Simulation summary

r2SCAN+U run on Cu4ZnPt3O8 in C2/m finished: volume = 11.7 Å³/atom
DFT-HSE06 run on CdPtO3 in Pmma finished: volume = 12.1 Å³/atom
r2SCAN+U run on CaCuO2 in Cmcm finished: volume = 12.5 Å³/atom
DFT-r2SCAN run on SrTi2SnO6 in R3m finished: volume = 12.3 Å³/atom
r2SCAN+rVV10 run on InGaAs2 in Pna21 finished: volume = 25.1 Å³/atom
DFT-r2SCAN run on MgP4 in P2_1/c finished: volume = 19.7 Å³/atom [measured: volume = 19.46 Å³/atom (diffraction)]
DFT-r2SCAN run on Nb2Ni in P4_2/mnm finished: volume = 15.4 Å³/atom
r2SCAN+rVV10 run on Sr2HfTaO6 in P21/c finished: volume = 13.2 Å³/atom
DFT-r2SCAN run on CaBi2O4 in C2/m finished: volume = 17.5 Å³/atom
r2SCAN+rVV10 run on GeSe in Cmcm finished: volume = 26.2 Å³/atom [measured: GeSe (Pnma): volume = 22.91 Å³/atom (diffraction)]
DFT-r2SCAN run on HfZrO2 in P321 finished: volume = 12.7 Å³/atom
DFT-r2SCAN run on Y2ScIrS6 in P21/c finished: volume = 19.9 Å³/atom
SCAN run on chalcopyrite CuAlS2 in I-42d finished: volume = 18.2 Å³/atom [measured: volume = 18.38 Å³/atom (diffraction)]
DFT-r2SCAN run on LiZr3N4 in Pm-3m finished: volume = 11.4 Å³/atom
r2SCAN+U run on Cu2(NH3)4SO4 in I-42d finished: volume = 9.7 Å³/atom
DFT-PBEsol run on CsInSi7Te12 in P1 finished: volume = 46.1 Å³/atom